When Sc2ZnPb (P4/mmm) (+4.5% uniaxial strain along [100], other dimensions held) is calculated with PBEsol (remark: without LO-TO splitting), the top optical phonon is 210 cm-1.
We ran PBEsol on zinc-blende Si0.5Ge0.5 (F-43m) (ε_biax = +3.6% in the (110) plane) and found that its density is 3.721 g/cm³, its mean distance to the nearest neighbour is 2.423 Å, its shortest distance from Si to its first shell of neighbours is 2.423 Å, its longest distance from Si to its first shell of neighbours is 2.467 Å and its strain normal to the (110) plane is -1.386 %.
When CdI2-type PtSe2 is calculated with LDA, the volume is 19.3 Å³/atom. As measured, it has a volume of 20.18 Å³/atom (diffraction).
We ran TASK on MnRbSb (P4/nmm) and found that its net moment is 0.00 μB/atom.
We ran PBEsol on Li3TaO4 (Pmn21) (+0.5% uniaxial strain along [001]) and found that its mean electron mass is 0.67 m_e.
We ran rigid-ion Morse (force field) on Al4MgO8Zn (F-43m) (P = 5 GPa) and found that its volume is 9.2 Å³/atom.
We ran PBE on Au2Ag (P63/mmc) and found that its density of states within about 0.2 eV of the Fermi level is 0.251 states/eV per atom.
When Ge2Se3Sn (P-3m1) (ε_biax = +1% in the (0001) plane) is calculated with PBE, the strain normal to the (0001) plane is -0.847 %.